Computed values

MgSnP2 in I-42d, (110) surface, 4.2 Å film | HSE06@PBE | calculated min. direct gap 2.263 eV
C2NbTi in P4/mmm, (110) facet, d_slab = 4.4 Å | WC | density of states within about 0.2 eV of the Fermi energy 0.377 states/eV per atom
Ge4N8SiSn in C2/m, neutral N-site vacancy (VN) (next to 3 Ge and 1 Si), 28-site supercell, all Δμ = 0 relative to the elemental phases | LDA (remark: doubtful: it includes the strain energy of another functional's geometry) | E_f 3.32 eV
BaO6SrTi2 in Cm | LDA | cell parameter a 5.534 Å | unit cell dimension b 5.531 Å | cell length c 7.811 Å | D_calc 5.788 g/cm3 | mean nearest-neighbour distance 2.068 Å | average distance from Sr to its 12 nearest neighbors 2.733 Å
ilmenite KO3Sb, (10-11) facet, d_slab = 9.1 Å | r2SCAN | calculated min. direct gap 3.176 eV
C3Ga4 in R-3m | HSE06@PBE | calculated max. energy gap near E_F 0.978 eV | calculated ε(lowest unoccupied) − ε(highest occupied) 0.978 eV
Pt3Ru5 in C2 | MACE-MPA-0 (machine-learned potential) | VRH shear modulus G 148.3 GPa | Hill-averaged Young's modulus 384.2 GPa
Cu3Sn in P63/mmc, (0001) surface, 4.3 Å film | PBE | vacuum work function 4.37 eV
MoSSe in P-3m1, sheet, 1 layer | PBE (remark: doubtful) | CBM depth below vacuum 4.44 eV
As2Ga6PSb3 in Pm | PBE | cell parameter a 5.920 Å | unit cell dimension b 4.204 Å | cell length c 12.64 Å | D_calc 5.090 g/cm3 | mean nearest-neighbour distance 2.512 Å | lattice parameter β (conventional cell) 90.03 deg
KAu4Sn2 in I4/mcm | PET-OMAD-S (machine-learned potential) | cell volume per atom 22.9 Å3/atom [experiment: KAu4Sn2 (I-4c2): volume 22.86 Å³/atom (diffraction)]
C2NbTa in P-6m2, (11-20) facet, d_slab = 6.1 Å | PBEsol | surface energy per unit area 2.78 J/m²
Ti2PtNiSi2 in P21/m, (010) surface, 3.7 Å film | PBE | vacuum work function 4.49 eV
rutile CoF2, (001) facet, d_slab = 8.0 Å | PBEsol | mean nearest-neighbour distance 1.929 Å | geometric slab thickness excluding atomic radii 6.363 Å | minimum atomic pair distance r_min 1.871 Å
Sc5Ga3O12 in R3 | MACE-MPA-0 (machine-learned potential) | bulk modulus 168 GPa
CGaMo2 MAX phase, (0001) biaxial strain ε_∥ = +1.2%, ordered-cell indexing | r2SCAN | density of states within about 0.4 eV of the Fermi energy 0.554 states/eV per atom
Mg5O6Zn in Cmmm, neutral Mg-site vacancy (VMg) (site 2 of 3), 24-site supercell, all Δμ = 0 relative to the elemental phases | LDA (remark: doubtful: it includes the strain energy of another functional's geometry) | E_f 8.36 eV
GaIn3P3Sb in R3m, neutral Ga-site vacancy (VGa), 32-site supercell, all Δμ = 0 relative to the elemental phases | PET-MAD-S 1.6 (machine-learned potential) | E_f 2.34 eV
L10 CoNi | PBEsol | density of states within about 0.2 eV of the Fermi energy 1.086 states/eV per atom | mean Fermi velocity ⟨v_F⟩ 3.414 10⁵ m/s | spin polarisation near the Fermi level -73.92 % | highest spin moment of any atom 1.765 μ_B [experiment: CoNi (alloy, Fm-3m): ordered moment 1.8 μB (for Co, neutron diffuse scattering)]
AlSb, (11-20) film, about 11 Å thick, with P for the outermost Sb | LAK | ionization energy 5.61 eV
Hf2ZrS6 in C2/m, sheet, 1 layer | HSE06@PBE | calculated energy band gap 2.10 eV
AlF6K2Na in Fm-3m, neutral K-site vacancy (VK), 40-site supercell, all Δμ = 0 relative to the elemental phases | LDA (remark: doubtful: it includes the strain energy of another functional's geometry) | E_f 7.15 eV
As2Hf3 in C2/m | SevenNet-l3i5 (machine-learned potential) | cell volume per atom 19.6 Å3/atom
Br2CuO2Sr2 in I4/mmm, neutral Cu-site vacancy (VCu), 35 atoms/cell | PBE+D3(BJ) | average outward displacement of the defect's nearest neighbors 0.191 Å | maximum host-atom displacement 0.192 Å
As2Se3 in R-3m | PBE+D3(BJ) | cell parameter a 3.773 Å | cell length c 27.18 Å | D_calc 5.751 g/cm3 | mean nearest-neighbour distance 2.659 Å | average interlayer spacing 9.060 Å [experiment: As2Se3 (amorphous): density 4.62 g/cm³ (bulk glass)]
Ba2ScTaO6 in P4/mmm, neutral Sc-on-Ba antisite, 30-atom cell, from the pure elements | PBE (remark: doubtful: it includes the strain energy of another functional's geometry) | E_f 0.31 eV
O9SnSr3Zr2 in Cmmm | MACE-MPA-0 (machine-learned potential) | formation energy from the elements -3.02 eV atom⁻¹
RuIr5 in C2/m, (010) surface, 16.2 Å film | LDA | vacuum work function 5.23 eV
AlBCu2Se4 in I-4 | PBE+D3(BJ) | average electron effective mass 0.14 m₀
Si2N2O in Cmc21, (010) surface, 11.1 Å film | PBEsol (remark: doubtful: it includes the strain energy of another functional's geometry) | surface energy per unit area 2.18 J/m²
4H-Ge, (0001) facet, 19.7 Å layer with hydrogen surface passivation | PBE0 | CBM depth below vacuum 3.46 eV
CHf in P63mc, (11-20) facet, d_slab = 9.5 Å | PBEsol | mean nearest-neighbour distance 2.158 Å | geometric slab thickness excluding atomic radii 7.660 Å | minimum atomic pair distance r_min 2.133 Å